DFT results

SCAN+rVV10 predicts that TaPd2 intermetallic (#71) has a cell volume per atom of 15.2 Å3/atom. As measured, it has a volume of 15.36 Å³/atom (diffraction). r²SCAN+SOC predicts that vanadium niobium nitride (V3NbN4) (#139) has a cell volume per atom of 9.2 Å3/atom. DFT-LDA gives CGe2Si2Sn (#119) a cell volume per atom of 18.7 Å3/atom. DFT (PBEsol) predicts that Al2BP3 (#156) has a cell volume per atom of 17.4 Å3/atom. optPBE-vdW predicts that silicon phosphide (#166) has a cell volume per atom of 21.3 Å3/atom. In the lab, SiP (Cmc21) shows a volume of 20.64 Å³/atom (293 K, diffraction). HISS gives CN (#58) a cell volume per atom of 6.0 Å3/atom. DFT (PBEsol) predicts that iridium monoboride (#129) has a cell volume per atom of 10.5 Å3/atom. DFT (r2SCAN) predicts that Sc2GaAlN4 (C2/m) (at 8 GPa) has a cell volume per atom of 9.8 Å3/atom. WC gives Hf3Fe2Ni intermetallic (#123) (uniaxial [100] strain of +1%) a cell volume per atom of 15.1 Å3/atom. PBEsol+D3(BJ) predicts that Ag3FO4S (#215) (at a pressure of 16 GPa) has a cell volume per atom of 11.5 Å3/atom. rev-vdW-DF2 predicts that GaBNAs (P-6m2) has a cell volume per atom of 16.3 Å3/atom. r²SCAN+SOC gives cubic Laves phase Cr2Ta (+1.5% isotropic strain within the (111) plane) a cell volume per atom of 13.8 Å3/atom. As measured, unstrained Cr2Ta (P63/mmc) has a volume of 14.11 Å³/atom (diffraction).